DFT results

Within r2SCAN, vacancy-ordered double perovskite rubidium hexachlorotitanate in Fm-3m is found to have a volume per atom of 27.6 Å^3/atom. In experiments on it, the volume is 27.13 Å³/atom (diffraction).